Computed values

| Formula | Symmetry | System | experimental value | Functional | Remark | Result |
|---|---|---|---|---|---|---|
| BiNaS2 | R-3m, rhombohedral | +2% uniaxial strain along [11-20] | - | r2SCAN meta-GGA | - | atomic volume 24.1 Å³/atom |
| Pb2W | P6222, hexagonal | - | - | rev-vdW-DF2 | doubtful: it includes the strain energy of another functional's geometry | ΔEf 1.24 eV atom⁻¹ |
| CoLi2Cl4 | Cmmm, orthorhombic | +1.6% uniaxial strain along [100] | unstrained CoLi2Cl4 (low temperature orthorhombic, Cmmm): ordered moment = 2.19 μB (for Co, 3.5 K, neutron powder diffraction) | LDA+U | - | maximum spin magnetic moment on a single atom 2.614 μB |
| TaVSe4 | P-6m2, hexagonal | -2% biaxial strain in the (0001) plane | - | PBE+D3(BJ) | - | perpendicular strain ε⊥ along the (0001) normal 0.927 % |
| ordered NbMoSe2.5Te1.5 | Pm, monoclinic | - | - | r²SCAN+D3(BJ) | - | atomic volume 23.2 Å³/atom |
| Sr2PbSnO6 | P4/mmm | - | - | DFT (PBEsol) | doubtful | D(E) averaged from about 0.2 eV below to about 0.2 eV above EF 0.026 states/eV per atom |
| Sn2CSi5 | Cm, monoclinic | - | - | MACE-MPA-0 (machine-learned potential) | - | lowest optical-branch frequency at the BZ center (negative for an imaginary mode) 62.93 1/cm |
| ordered Ge0.2Sn0.8 | R-3m, rhombohedral | -1.2% uniaxial strain along [010] | - | DFT (PBEsol) | - | a-axis length 4.508 Å; c-axis lattice parameter 55.40 Å; density 5.637 g/cm³; mean nearest-neighbor separation 2.717 Å; minimum distance from Sn to its nearest neighbors 2.651 Å; maximum first-shell Sn–neighbour separation r_max 2.833 Å |
| pyrochlore Ti2Lu2O7 | Fd-3m, cubic | - | - | DFT (PBE) | - | atomic volume 11.6 Å³/atom |
| Ge2ScGaTe5 | P3m1, trigonal | - | - | DFT-LDA | doubtful: it includes the strain energy of another functional's geometry | ΔEf -0.36 eV atom⁻¹ |
| rock-salt CdTe | Fm-3m, cubic | - | - | DFT-LDA | - | D(E) averaged from about 0.2 eV below to about 0.2 eV above EF 0.451 states/eV per atom; avg. Fermi velocity vF 6.088 10⁵ m/s |
| SnZnS2 | P4mm, tetragonal | - | - | MS2 | doubtful | D(E) averaged from about 0.2 eV below to about 0.2 eV above EF 0.134 states/eV per atom |
| HfZrO4 | P-4m2 | +1.2% biaxial strain in the (001) plane | - | WC | - | theoretical band gap Eg 3.95 eV |
| chalcopyrite AlAgS2 | - | - | volume = 20.80 Å³/atom (diffraction) | CHGNet 0.3.0 (machine-learned potential) | - | atomic volume 21.7 Å³/atom |
| ReSSe | - | nanosheet | - | DFT (PBEsol) | doubtful | WF 4.30 eV |
| InSb-I | - | - | volume = 34.12 Å³/atom (diffraction) | DFT (PBEsol) | - | atomic volume 34.7 Å³/atom |
| HfAl2PbO6 | P4/mmm, tetragonal | - | - | r2SCAN meta-GGA | - | electron band mass 0.55 m_0 |
| ordered PbSn2S1.5Se1.5 | Pm, monoclinic | - | - | DFT (PBE) | - | atomic volume 27.3 Å³/atom |
| TaNbN2 | Imm2 | +3% biaxial strain in the (001) plane, other dimensions held | - | HSE06@PBE | - | theoretical band gap Eg 1.01 eV |
| CdPbSSe | P63mc, hexagonal | -0.75% uniaxial strain along [0001] | - | HSE06 hybrid DFT | - | theoretical lowest direct bandgap 1.942 eV |
| Bi4SeS | P-3m1 | - | - | DFT-LDA | - | D(E) averaged from about 0.4 eV below to about 0.4 eV above EF 0.421 states/eV per atom |
| NiCo4Si10 | C2/m, monoclinic | -3.6% uniaxial strain along [010] | - | DFT (PBE) | - | atomic volume 12.8 Å³/atom |
| CrC | Fm-3m, cubic | - | - | DFT (PBE) | - | theoretical band gap Eg 0.00 eV |
| ordered In0.5Ga0.25Al0.25N | P3m1, trigonal | at 3 GPa | - | DFT-LDA | - | theoretical band gap Eg 0.60 eV |